formula; space group; case; functional; remark; result; measured
fcc Ir; -; under biaxial strain of +3% in the (001) plane; WC; -; "density of states within about 0.2 eV of the Fermi level 0.971 states/eV per atom; mean Fermi velocity 7.465 10⁵ m/s; Drude plasma energy (mean over directions) 10.36 eV; Drude plasma energy (in the basal plane) 10.49 eV; Drude plasma energy (along c) 10.11 eV; resistivity times mean free path, ρλ (mean over directions) 3.749 10⁻¹⁶ Ω m²"; Ir (Fm-3m): product of resistivity and mean free path 3.8 10⁻¹⁶ Ω m² (film, 295 K, by Fuchs' model, Fuchs-Sondheimer fit of resistivity against thickness)
Hf2Pd; I4/mmm; -; PBEsol; without LO-TO splitting; highest zone-center phonon frequency 173 cm-1; -
B1 LaP; -; pressure: 8 GPa; PBEsol; -; volume 24.5 Å³/atom; LaP (Fm-3m) at ambient pressure: volume 27.18 Å³/atom (diffraction)
AlCu; P4/mmm; -; PBEsol; doubtful: the cell and its end members may not have kept one structure; energy of mixing from Cu and Al in the Fm-3m structure -161.3 meV/atom; -